DFT results

RbLiCuSe2 (I-4m2) was studied in HSE06, where its D(E) averaged from about 0.2 eV below to about 0.2 eV above EF equals 0.409 states/eV per atom.

C9H14F6N2O4 (P21) was studied in LDA (remark: doubtful: it includes the strain energy of another functional's geometry), where its heat of formation equals -0.90 eV per atom.

cubic antiperovskite Ca3GeO (Pm-3m) was studied in PBEsol, where its V/N equals 20.5 A^3/atom. In experiments on it, the volume is 21.14 Å³/atom (diffraction).

Within GW (G₀W₀@PBE), SrTiO3 (R3m) is found to have a computed lowest direct bandgap of 3.882 eV. In experiments on SrTiO3 (cubic perovskite), the smallest direct gap is 3.75 eV (Γ-Γ).

Mg3LaZr2 (P4/mmm) was studied in PBEsol (remark: without LO-TO splitting), where its ω_max(Γ) equals 256 cm^-1.

V8O15 (P-1) (+0.75% uniaxial strain along [010]) was studied in r²SCAN+D3(BJ), where its net magnetization equals 0.43 μB/atom.

Within HSE06, Mn3WO8 (P2) (remark: not the ground state) is found to have a computed energy gap of 0.00 eV.

V5ReFe4 (P4/mmm) was studied in PBEsol, where its mass density equals 9.256 g/cm3, its mean nearest-neighbour (NN) spacing equals 2.483 Å, its lattice parameter a equals 2.908 Å, its c-axis lattice parameter equals 14.10 Å and its mean Re-site bond distance (CN = 8) equals 2.561 Å.

Within SevenNet-0 (machine-learned potential), ScMoFe (Imma) (remark: without LO-TO splitting) is found to have an ω_max(Γ) of 270 cm^-1.

Within r²SCAN+D3(BJ), SnPt4S10 (C2/m) (at 1.5 GPa) is found to have a V/N of 18.9 A^3/atom.

PbHfS3 (Pm-3m) was studied in HSE06, where its mass density equals 6.681 g/cm3, its mean nearest-neighbour (NN) spacing equals 2.669 Å, its lattice parameter a equals 4.929 Å and its mean S-site bond distance (CN = 2) equals 2.465 Å. In the lab, PbHfS3 (orthorhombic, Pnma) shows a density of 6.84 g/cm³ (X-ray density).

SrIn2SnO6 (R-3) was studied in r2SCAN, where its V/N equals 15.7 A^3/atom.

Within HSE06, Hf4CB (I41md) (remark: doubtful: it includes the strain energy of another functional's geometry) is found to have a heat of formation of -0.52 eV per atom.

Within TM, In3Ga2As3Sb2 (Imm2) (+1.5% uniaxial strain along [010]) is found to have a V/N of 28.3 A^3/atom.

Within vdW-DF-C09, PdAgF4 (C2/m) is found to have a V/N of 14.4 A^3/atom.

Hf2TiNi4Ge4 (Immm) was studied in MACE-MPA-0 (machine-learned potential), where its V/N equals 14.7 A^3/atom.

Fe3Ni (P2/m) (under uniaxial strain of +2% in the [100] direction) was studied in MS1, where its D(E) averaged from about 0.2 eV below to about 0.2 eV above EF equals 0.652 states/eV per atom, its average Fermi velocity equals 3.926 10⁵ m/s, its spin polarisation near the Fermi level equals -52.12 % and its largest atomic spin magnetic moment equals 2.649 μ_B.

Within HSE06, Sr3MnO (Pm-3m) is found to have a computed energy gap of 0.00 eV.

Within PBEsol, RuPt3 (P4/nmm) (at 5 GPa) is found to have a V/N of 14.4 A^3/atom.

ordered ZnSe0.25Te0.75 (Cmmm) was studied in PET-MAD-S 1.6 (machine-learned potential), where its VRH shear modulus G equals 32.88 GPa, its E_Hill equals 83.72 GPa, its ν_VRH equals 0.273, its longitudinal sound speed in the polycrystalline material equals 3.958 km/s, its shear sound speed (polycrystalline) equals 2.211 km/s and its Debye temperature from elastic wave velocities equals 260.2 K.

Within rev-vdW-DF2, SnO (Pca21) (under uniaxial strain of +3% in the [100] direction) is found to have a hole effective mass (harmonic mean over directions) of 1.111 m_0, an optical transition energy (median) of 4.241 eV, a strain energy per atom of 1.747 meV atom⁻¹ and an applied uniaxial stress (σ > 0 for tension) of 1.162 GPa.

Y2Mn2Ga2C (C2/m) was studied in optB88-vdW, where its D(E) averaged from about 0.2 eV below to about 0.2 eV above EF equals 0.833 states/eV per atom and its spin polarisation near the Fermi level equals -18.07 %.

Within TPSSh, MgAg2SnSe4 (I-42m) (+1.5% (110) biaxial strain, out-of-plane dimension fixed) is found to have a computed lowest direct bandgap of 0.835 eV.

Within rVV10, C2H12In2N2 (P21/c) is found to have an electron effective mass m* of 0.95 m_0.